DFT-PBEsol gives Mo3Ag (Pm-3m) a V/N of 15.4 A^3/atom. rSCAN predicts that AlTi<sub>6</sub>Sb (P-6m2) (pressurized to 7.5 GPa) has a V/N of 16.2 A^3/atom. DFT-PBE predicts that LuCsF<sub>4</sub> (R-3m) has a V/N of 18.5 A^3/atom. GFN1-xTB (tight binding) gives molybdenum sulfide selenide (C2/m) (+1% (100) biaxial strain) (remark: doubtful: it relaxed to a cell whose proportions differ from the given one's by over 8%) a V/N of 19.4 A^3/atom. DFT-PBE predicts that Al<sub>2</sub>GaP<sub>2</sub>As (P3m1) has a V/N of 21.8 A^3/atom. PET-OMAD-S (machine-learned potential) predicts that Ga<sub>3</sub>N<sub>2</sub>As (I-4m2) (-4.5% (100) biaxial strain) has a V/N of 13.9 A^3/atom. PET-MAD-S 1.6 (machine-learned potential) gives Pb3SSeTe (P3m1) a V/N of 30.4 A^3/atom. rev-vdW-DF2 predicts that Hf<sub>2</sub>P<sub>3</sub>I<sub>3</sub> (Pm) has a V/N of 30.3 A^3/atom. rev-vdW-DF2 predicts that Ag<sub>2</sub>ReCl<sub>6</sub> (R-3) (-1.6% (0001) biaxial strain) has a V/N of 22.4 A^3/atom. Measurements on unstrained Ag2ReCl6 (R-3) find a volume of 23.19 Å³/atom (293 K, diffraction). DFT-PBEsol gives FeCo (R-3m) a V/N of 10.7 A^3/atom. When FeCo (Pm-3m) is measured, the volume is 11.66 Å³/atom (diffraction). DFT-PBEsol predicts that VTi<sub>3</sub>O<sub>8</sub> (C2/m) (-1.5% (100) biaxial strain) has a V/N of 10.1 A^3/atom. EAM (force field) gives WZr (Cmmm) a V/N of 18.5 A^3/atom. DFT-PBEsol predicts that ordered K<sub>0.5</sub>Na<sub>0.5</sub>GaTe<sub>2</sub> (I422) has a V/N of 29.3 A^3/atom. DFT-r2SCAN predicts that Ti3AlC2 (P63/mmc) (-1% biaxial strain in the (0001) plane) has a V/N of 12.5 A^3/atom. DFT-PBEsol predicts that Al<sub>2</sub>Ga<sub>3</sub>InSb<sub>6</sub> (Cm) has a V/N of 29.8 A^3/atom. PET-OMat-S (machine-learned potential) gives B33 ZrCu (+3% (100) biaxial strain) a V/N of 18.0 A^3/atom. PET-OMAD-S (machine-learned potential) gives TiMo (Pm-3m) a V/N of 15.3 A^3/atom. DFT-PBEsol predicts that ordered In<sub>0.4</sub>Ga<sub>0.6</sub>As (C2) (-2.4% axial strain in the [100] direction) has a V/N of 24.5 A^3/atom. DFT (LDA) predicts that In<sub>2</sub>GeSiO<sub>7</sub> (Cm) has a V/N of 12.1 A^3/atom. GFN1-xTB (tight binding) predicts that WMo2ReS8 (Pmm2) (remark: doubtful: it relaxed to a cell whose proportions differ from the given one's by over 8%) has a V/N of 17.5 A^3/atom. DFT-PBEsol gives Co<sub>6</sub>AlTa (P-6m2) a V/N of 11.3 A^3/atom. SCAN gives rock-salt zirconium carbide (Fm-3m) a V/N of 13.0 A^3/atom. In the lab, it shows a volume of 12.98 Å³/atom (298 K, diffraction). PBE+D3(BJ) gives wurtzite gallium arsenide (P6<sub>3</sub>mc) (+3% (0001) biaxial strain) a V/N of 24.3 A^3/atom. Measurements on unstrained GaAs (F-43m) find a volume of 22.59 Å³/atom (diffraction). DFT-PBEsol gives Pb<sub>5</sub>Mg<sub>3</sub>S<sub>7</sub>Se (R3m) (-0.8% (0001) biaxial strain) a V/N of 22.6 A^3/atom.